Within AM05, Al2 La1 O6 Y1 [R32, rhombohedral] (under uniaxial strain of -1% in the [0001] direction) is found to have a calculated band gap of 4.48 eV.
Cl1 I1 O8 Pd1 [R3, rhombohedral] was studied in rVV10 (remark: without LO-TO splitting), where its highest phonon wavenumber at q = 0 (without LO–TO splitting) equals 1106 cm-1.
N3 Ta2 [P-3m1, trigonal] was studied in DFT-PBEsol, where its ΔH_f equals -0.94 eV/atom.
2H-carborundum (initial structure: wurtzite) was studied in GFN1-xTB (tight binding), where its calculated direct gap E_g,dir equals 4.220 eV. Measurements on SiC (3C, F-43m) find a smallest direct gap of 6.0 eV (298 K).
Within MACE-MPA-0+D3(BJ) (machine-learned potential), Al1 Cu2 Ga1 Te4 [I-4, tetragonal] is found to have an average volume per atom of 27.1 Å^3/atom.
α-Sr2VO4 [I4/mmm, tetragonal] (-0.75% biaxial strain parallel to (110)) was studied in DFT (r2SCAN), where its average volume per atom equals 13.0 Å^3/atom. When unstrained Sr2VO4 (I4/mmm) is measured, the volume is 13.22 Å³/atom (diffraction).
Within PBE+D3(BJ), CuAu-I-type Ga2AsSb (ε_biax = +3% in the (001) plane, all other strains zero) (remark: without LO-TO splitting) is found to have a highest phonon wavenumber at q = 0 (without LO–TO splitting) of 237 cm-1.
Within DFT-PBE, H1 Ni2 [R-3m, rhombohedral] (under uniaxial strain of -1% in the [0001] direction) is found to have a density of electronic states g(E) within roughly 0.2 eV on either side of the Fermi level of 1.162 states/eV per atom, an average Fermi velocity of 2.148 10⁵ m/s, a spin polarization P close to the Fermi level of -52.93 %, a largest local spin magnetic moment μ_spin of 0.212 Bohr magnetons, an elastic strain energy of 0.602 meV per atom and a tension-positive uniaxial stress of -2.433 GPa.
Within GW (G0W0@LDA), B1 Ga1 P2 [P3m1, trigonal] (+1.6% biaxial strain parallel to (0001)) is found to have a calculated direct gap E_g,dir of 1.625 eV.
Within PET-OMAD-S (machine-learned potential), Mo1 Si6 W2 [C222, orthorhombic] (-1% biaxial strain parallel to (010)) (remark: without LO-TO splitting) is found to have a highest phonon wavenumber at q = 0 (without LO–TO splitting) of 426 cm-1.
Sr4As2O [I4/mmm] (+3% uniaxial strain along [110], other dimensions held) was studied in revPBE, where its elastic strain energy equals 6.585 meV per atom and its tension-positive uniaxial stress equals 2.360 GPa.
Al2 Ga1 N3 [Immm, orthorhombic] (+2% biaxial strain parallel to (001)) was studied in DFT-PBE (remark: without LO-TO splitting), where its highest phonon wavenumber at q = 0 (without LO–TO splitting) equals 611 cm-1.